W3Rh (space group Pm-3m); SevenNet-l3i5 (machine-learned potential); formation energy per atom: 0.06 eV atom⁻¹
zinc-blende CdSe (space group #216), -1.5% uniaxial strain along [111]; Stillinger-Weber (force field); volume: 27.5 A^3/atom [experiment: unstrained CdSe (P63mc): volume 28.05 Å³/atom (diffraction)]
MoZrW$_2$S$_8$ (space group #156); r²SCAN+rVV10; formation energy per atom: -1.10 eV atom⁻¹
MoWC$_2$ (space group #38); HSE06; calculated band gap: 0.00 eV [experiment: MoWC2 (hexagonal, P-6m2): band gap 0 eV (a metal, no gap)]
Sc3In2Al (space group P4/mmm); r²SCAN (remark: doubtful); phonon-induced electrical resistivity parallel to the basal plane at 300 K: 26.68 μΩ-cm; phonon-induced electrical resistivity in the c direction at 300 K: 34.12 μΩ-cm; electron-phonon coupling constant λ: 0.250; mean free path l$_e$ of conduction electrons at 300 K: 6.214 nm
CdY$_4$La (space group #123); HSE06; formation energy per atom: -0.10 eV atom⁻¹
zinc-blende CdS, +3% biaxial strain in the (111) plane, other dimensions held; r²SCAN; mean nearest-neighbour distance: 2.586 Å; smallest first-neighbour distance of sulfur: 2.586 Å; longest S–X distance (X = first-shell neighbor): 2.603 Å
CdAg$_2$O$_4$ (space group #88); SevenNet-0 (machine-learned potential); polycrystalline shear modulus in the Voigt-Reuss-Hill approximation: 39.99 GPa; VRH Young's modulus: 106.0 GPa; C11: 162.1 GPa; C12: 74.26 GPa; C13: 69.43 GPa; C33: 156.3 GPa
PbAu$_2$Ti$_3$ (space group #123); r²SCAN; volume: 18.6 A^3/atom
La$_2$Ag$_2$SiSn (space group #156); PET-OMat-S (machine-learned potential); formation energy per atom: -0.59 eV atom⁻¹
GaCl2I (space group C2/m), at 1.5 GPa; HSE06+D3; calculated band gap: 4.04 eV
Ti2TaCu3 (space group Pmmm); HSE06 (remark: doubtful: it relaxed to a cell whose proportions differ from the given one's by over 8%; without LO-TO splitting); top zone-centre optical mode: 242 cm⁻¹